| Crystal | Space group | System | Functional | Volume [Å³ per atom] | measured |
|---|---|---|---|---|---|
| hcp Ag | P63/mmc | - | AM05 | 17 | volume = 17.81 Å³/atom (diffraction) |
| Ge₂SbGaTe₅ | P3m1, trigonal | (0001) biaxial strain, ε = -1% | rev-vdW-DF2 | 28 | - |